* C9H8INO2S (P-1, triclinic), pressure: 6 GPa: HSE06+D3(BJ) (remark: doubtful: the cell isn't fully relaxed) lowest optical phonon at the zone centre (negative if imaginary) 59.86 cm⁻¹
* AuLu2Mg3Pd2Y (Amm2, orthorhombic): PET-OMat-S (machine-learned potential) lowest optical phonon at the zone centre (negative if imaginary) 53.47 cm⁻¹
* Hg3Zn4Te7 (Cm): SevenNet-l3i5 (machine-learned potential) lowest optical phonon at the zone centre (negative if imaginary) 21.54 cm⁻¹
* CuIr2Zr2 (C2/c, monoclinic): PBEsol lowest optical phonon at the zone centre (negative if imaginary) 50.35 cm⁻¹
* Al2AsGa2Sb3 (C2, monoclinic): MACE-MPA-0 (machine-learned potential) lowest optical phonon at the zone centre (negative if imaginary) 65.88 cm⁻¹
* Fe3Al2 (Fdd2): PET-OMat-S (machine-learned potential) lowest optical phonon at the zone centre (negative if imaginary) 56.89 cm⁻¹
* SnTeSe4 (C2/m): PET-MAD-S 1.6+D3(BJ) (machine-learned potential) lowest optical phonon at the zone centre (negative if imaginary) 58.25 cm⁻¹
* rosiaite (O6PbSb2), under uniaxial strain of +1.5% in the [1-100] direction, other dimensions fixed: PBEsol lowest optical phonon at the zone centre (negative if imaginary) 68.59 cm⁻¹, mean electronic relative permittivity 4.545, long-wavelength refractive index (mean over directions) 2.132 [experimental value: unstrained O6PbSb2 (P-31m): refractive index 1.92 (at 589 nm, along c, immersion in Cargille liquids)]
* AuInPd4 (Cmmm, orthorhombic): HSE06 (remark: doubtful: it relaxed to a cell whose proportions differ from the given one's by over 8%) lowest optical phonon at the zone centre (negative if imaginary) 72.61 cm⁻¹
* HfMnSb2 (P-3m1, trigonal): PBEsol lowest optical phonon at the zone centre (negative if imaginary) 137.6 cm⁻¹
* Au3Cu4In2 (C2/m): r2SCAN lowest optical phonon at the zone centre (negative if imaginary) 39.50 cm⁻¹
* Bi4Br2CaO6 (I4/mmm, tetragonal): HSE06+D3(BJ) lowest optical phonon at the zone centre (negative if imaginary) 29.76 cm⁻¹
* CaCu6Si2 (P4/mmm, tetragonal): PET-OMAD-S (machine-learned potential) lowest optical phonon at the zone centre (negative if imaginary) 53.09 cm⁻¹
* AlFeMnMo (F-43m, cubic): PET-OMat-S (machine-learned potential) lowest optical phonon at the zone centre (negative if imaginary) 173.5 cm⁻¹
* Sc4SiGeSe2 (P2/m): MACE-MPA-0 (machine-learned potential) lowest optical phonon at the zone centre (negative if imaginary) 98.22 cm⁻¹
* GaSn2Zr (I4/mmm, tetragonal): PET-OMAD-S (machine-learned potential) lowest optical phonon at the zone centre (negative if imaginary) 83.17 cm⁻¹
* CaNO2Ta (P4mm, tetragonal): SevenNet-l3i5 (machine-learned potential) lowest optical phonon at the zone centre (negative if imaginary) 82.26 cm⁻¹
* Cu5Zn2Al (I4/mmm): HSE06 lowest optical phonon at the zone centre (negative if imaginary) 125.1 cm⁻¹
* CClN (P4/nmm, tetragonal): rVV10 lowest optical phonon at the zone centre (negative if imaginary) 76.32 cm⁻¹
* CoAu2CuSn4 (P3m1): PET-OMat-S (machine-learned potential) lowest optical phonon at the zone centre (negative if imaginary) 46.04 cm⁻¹
* Nb10Sn7 (P-31m, trigonal): PBEsol lowest optical phonon at the zone centre (negative if imaginary) 67.49 cm⁻¹
* Br2H4O2Sr (C2/m, monoclinic): MACE-MPA-0 (machine-learned potential) (remark: doubtful: it relaxed to a cell whose proportions differ from the given one's by over 8%) lowest optical phonon at the zone centre (negative if imaginary) 36.84 cm⁻¹
* NNbTi (P4/nmm, tetragonal): MACE-MPA-0 (machine-learned potential) lowest optical phonon at the zone centre (negative if imaginary) 94.63 cm⁻¹
* Ti3Ni2Al (P4/mmm): PET-OMat-S (machine-learned potential) lowest optical phonon at the zone centre (negative if imaginary) 95.28 cm⁻¹